Within r2SCAN+rVV10, CaAs (space group P-62m) is found to have a frequency-pressure slope of the highest phonon mode of 6.2 cm-1/GPa, a Grüneisen parameter of the highest-frequency mode of 1.27, a minimum phonon Gruneisen parameter with a low-frequency cutoff of 50 cm-1 of 0.5 and a bulk modulus (K) of 52 GPa. 4H-SiC (space group P63mc) was studied in DFT (r2SCAN), where its frequency-pressure slope of the highest phonon mode equals 4.4 cm-1/GPa, its Grüneisen parameter of the highest-frequency mode equals 1.07, its minimum phonon Gruneisen parameter with a low-frequency cutoff of 50 cm-1 equals -0.04 and its bulk modulus (K) equals 228 GPa. As measured, it has a bulk modulus of 220 GPa (4H, 300 K). rhombohedral AlSbTeZn (space group R3m, No. 160) was studied in r2SCAN+rVV10, where its frequency-pressure slope of the highest phonon mode equals 7.1 cm-1/GPa, its Grüneisen parameter of the highest-frequency mode equals 1.18, its minimum phonon Gruneisen parameter with a low-frequency cutoff of 50 cm-1 equals 0.9 and its bulk modulus (K) equals 54 GPa. Within DFT (r2SCAN), AlB2-type yttrium diboride (space group P6/mmm, No. 191) is found to have a frequency-pressure slope of the highest phonon mode of 6.4 cm-1/GPa, a Grüneisen parameter of the highest-frequency mode of 1.79, a minimum phonon Gruneisen parameter with a low-frequency cutoff of 50 cm-1 of 1.01 and a bulk modulus (K) of 167 GPa. tetragonal HfO8Zr3 (space group I-42m, No. 121) was studied in DFT (r2SCAN), where its frequency-pressure slope of the highest phonon mode equals 1.9 cm-1/GPa, its Grüneisen parameter of the highest-frequency mode equals 0.49 and its bulk modulus (K) equals 185 GPa. Within DFT (r2SCAN), monoclinic CrP4 (chromium tetraphosphide) (space group C2/c, No. 15) is found to have a frequency-pressure slope of the highest phonon mode of 5.0 cm-1/GPa, a Grüneisen parameter of the highest-frequency mode of 0.84, a minimum phonon Gruneisen parameter with a low-frequency cutoff of 50 cm-1 of 0.33 and a bulk modulus (K) of 88 GPa. In the lab, it shows a bulk modulus of 132.3 GPa (powder, X-ray diffraction in a diamond anvil cell). MgO2 (space group Pa-3) was studied in DFT (r2SCAN), where its frequency-pressure slope of the highest phonon mode equals 3.9 cm-1/GPa, its Grüneisen parameter of the highest-frequency mode equals 0.61, its minimum phonon Gruneisen parameter with a low-frequency cutoff of 50 cm-1 equals 0.11 and its bulk modulus (K) equals 143 GPa. orthorhombic AsO2 (arsenic dioxide) (space group Pnma, No. 62) was studied in r2SCAN+rVV10, where its frequency-pressure slope of the highest phonon mode equals -0.1 cm-1/GPa, its Grüneisen parameter of the highest-frequency mode equals 0.00, its minimum phonon Gruneisen parameter with a low-frequency cutoff of 50 cm-1 equals -0.04 and its bulk modulus (K) equals 36 GPa. Within DFT (r2SCAN), half-Heusler NiSbZn is found to have a frequency-pressure slope of the highest phonon mode of 4.2 cm-1/GPa, a Grüneisen parameter of the highest-frequency mode of 2.21, a minimum phonon Gruneisen parameter with a low-frequency cutoff of 50 cm-1 of 2.21 and a bulk modulus (K) of 111 GPa. Within DFT (r2SCAN), tetragonal zirconia is found to have a frequency-pressure slope of the highest phonon mode of 5.0 cm-1/GPa, a Grüneisen parameter of the highest-frequency mode of 1.42, a minimum phonon Gruneisen parameter with a low-frequency cutoff of 50 cm-1 of -1.71 and a bulk modulus (K) of 182 GPa. In the lab, ZrO2 (ZrO2 type, 7-coordinated, P21/c) shows a bulk modulus of 210 GPa. Ca2SnO4 (space group Pbam) was studied in DFT (r2SCAN), where its frequency-pressure slope of the highest phonon mode equals 4.1 cm-1/GPa, its Grüneisen parameter of the highest-frequency mode equals 0.87, its minimum phonon Gruneisen parameter with a low-frequency cutoff of 50 cm-1 equals 0.3 and its bulk modulus (K) equals 132 GPa. In the lab, it shows a bulk modulus of 125 GPa (orthorhombic Pb2PtO4-type, 300 K, high-pressure synchrotron powder XRD). Within DFT (r2SCAN), tetragonal Co2Si2Zr (space group I4/mmm, No. 139) is found to have a frequency-pressure slope of the highest phonon mode of 4.7 cm-1/GPa, a Grüneisen parameter of the highest-frequency mode of 1.84, a minimum phonon Gruneisen parameter with a low-frequency cutoff of 50 cm-1 of 1.17 and a bulk modulus (K) of 199 GPa. Within DFT (r2SCAN), andalusite (Al2O5Si) is found to have a frequency-pressure slope of the highest phonon mode of 5.3 cm-1/GPa, a Grüneisen parameter of the highest-frequency mode of 0.74, a minimum phonon Gruneisen parameter with a low-frequency cutoff of 50 cm-1 of -9.2 and a bulk modulus (K) of 156 GPa. In experiments on Al2O5Si (Pnnm), the bulk modulus is 162 GPa (andalusite, 298 K, adiabatic, isotropic average). trigonal SbSe (space group P-3m1, No. 164) was studied in r2SCAN+rVV10, where its frequency-pressure slope of the highest phonon mode equals 1.1 cm-1/GPa, its Grüneisen parameter of the highest-frequency mode equals 0.16, its minimum phonon Gruneisen parameter with a low-frequency cutoff of 50 cm-1 equals -0.09 and its bulk modulus (K) equals 29 GPa. Within DFT (r2SCAN), G-type lanthanum disilicate is found to have a frequency-pressure slope of the highest phonon mode of 1.0 cm-1/GPa, a Grüneisen parameter of the highest-frequency mode of 0.08 and a bulk modulus (K) of 86 GPa. Within DFT (r2SCAN), hexagonal Co2ITb2 (space group P6_3/mmc, No. 194) is found to have a frequency-pressure slope of the highest phonon mode of -0.2 cm-1/GPa, a Grüneisen parameter of the highest-frequency mode of -0.04, a minimum phonon Gruneisen parameter with a low-frequency cutoff of 50 cm-1 of -0.04 and a bulk modulus (K) of 59 GPa.